TiGeO<sub>4</sub> (space group I-4m2), ε<sub>biax</sub> = +1.2% in the (001) plane
functional: rev-vdW-DF2
energy relative to the unstrained cell: 2.612 meV/atom
mean in-plane stress, positive in tension: 3.022 GPa

Hf<sub>2</sub>Sn<sub>2</sub>SeS (space group P4mm)
functional: DFT (r2SCAN)
volume: 21.0 Å³ per atom

V2MoRe (space group F-43m)
functional: MACE-MPA-0 (machine-learned potential)
lowest optical phonon at the zone centre (negative if imaginary): 199.3 cm⁻¹

CdAu2Al (space group P4/mmm)
functional: DFT (r2SCAN)
calculated band gap: 0.00 eV

HgAl<sub>4</sub>As<sub>4</sub>Se (space group R3m)
functional: PET-OMAD-S+D3(BJ) (machine-learned potential)
bulk modulus: 69 GPa

CsKS (space group R-3m)
functional: DFT (r2SCAN)
volume: 39.7 Å³ per atom

SrNiCu<sub>2</sub> (space group R3m)
functional: DFT (r2SCAN)
resistivity from phonons at 300 K (in the basal plane): 4.878 μΩ cm
resistivity from phonons at 300 K (along c): 19.98 μΩ cm
electron-phonon coupling constant λ: 0.152
electrons' mean free path at 300 K: 20.80 nm

Cd<sub>2</sub>Br<sub>3</sub>Cl<sub>3</sub> (space group C2), at p = 1.5 GPa
functional: DFT (r2SCAN)
remark: without LO-TO splitting
highest zone-center phonon frequency: 264 cm⁻¹

KHg<sub>2</sub>AlS<sub>4</sub> (space group I222), at p = 0.5 GPa
functional: DFT (PBEsol)
remark: without LO-TO splitting
highest zone-center phonon frequency: 434 cm⁻¹

Zn<sub>2</sub>SnGeP<sub>4</sub> (space group I-4), with the lattice vectors of Cd<sub>2</sub>SnGeP<sub>4</sub>
functional: r2SCAN+rVV10
calculated band gap: 0.79 eV

Na<sub>3</sub>ReO<sub>4</sub> (space group I-42m)
functional: DFT (LDA)
volume: 13.3 Å³ per atom

ZrGaAl<sub>2</sub> (space group I4/mmm), at p = 5 GPa
functional: DFT (PBEsol)
lowest optical phonon at the zone centre (negative if imaginary): 84.25 cm⁻¹

Fe3Ge (space group Fm-3m), -2.4% uniaxial strain along [111]
functional: DFT (r2SCAN)
lattice constant a: 5.736 Å
density: 8.459 g/cm³
mean distance to the nearest neighbour: 2.429 Å
shortest distance from Fe to its first shell of neighbours: 2.427 Å
longest distance from Fe to its first shell of neighbours: 2.502 Å
mean transverse strain: 0.757 %
measured: Fe3Ge (Fm-3m): a = 5.77 Å (nanostructure, HAADF-STEM)

In<sub>2</sub>Ga<sub>3</sub>P<sub>3</sub>As<sub>2</sub> (space group R3m), ε<sub>biax</sub> = +1.5% in the (11-20) plane
functional: DFT (PBEsol)
remark: without LO-TO splitting
highest zone-center phonon frequency: 349 cm⁻¹

MgB (space group R-3m)
functional: DFT (LDA)
density of states within about 0.2 eV of the Fermi level: 0.226 states/eV per atom
mean Fermi velocity: 7.028 10⁵ m/s

ZnHfN<sub>2</sub> (space group R-3m)
functional: SOGGA
formation energy: -0.98 eV per atom

K<sub>2</sub>Rb<sub>2</sub>SeTe (space group R3m)
functional: DFT (r2SCAN)
mean electronic relative permittivity: 3.168
long-wavelength refractive index (mean over directions): 1.780
birefringence (extraordinary less ordinary index): 0.000

In<sub>3</sub>GaS<sub>3</sub>Se<sub>3</sub> (space group R3), ε<sub>biax</sub> = -1% in the (0001) plane
functional: DFT (PBEsol)
volume: 22.4 Å³ per atom

delafossite silver aluminate (space group R-3m)
functional: DFT (r2SCAN)
remark: without LO-TO splitting
highest zone-center phonon frequency: 712 cm⁻¹
measured: highest zone-centre phonon = 711 cm⁻¹ (3-layer polytype, powder, Raman)

Cu<sub>2</sub>Al<sub>2</sub>Te<sub>2</sub>SeS (space group P1)
functional: hybrid DFT (HSE06)
density: 4.793 g/cm³
mean distance to the nearest neighbour: 2.397 Å
lattice constant a: 5.778 Å
lattice constant b: 5.773 Å
lattice constant c: 6.930 Å
mean distance from S to its 4 nearest neighbours: 2.315 Å

MgGeP2 (space group I-42d)
functional: hybrid DFT (HSE06)
calculated band gap: 2.13 eV
measured: MgGeP2 (sphalerite, F-43m): band gap = 2.0 eV

Mg<sub>4</sub>ZnAl (space group I422)
functional: BEEF-vdW
volume: 20.8 Å³ per atom

gallium antimonide (GaSb)
functional: DFT (r2SCAN)
volume: 28.8 Å³ per atom

Mg<sub>2</sub>AsN<sub>3</sub> (space group Cmc2<sub>1</sub>)
functional: DFT (r2SCAN)
density: 3.828 g/cm³
mean distance to the nearest neighbour: 1.877 Å
lattice constant a: 9.928 Å
lattice constant b: 5.742 Å
lattice constant c: 5.039 Å
mean distance from As to its 4 nearest neighbours: 1.808 Å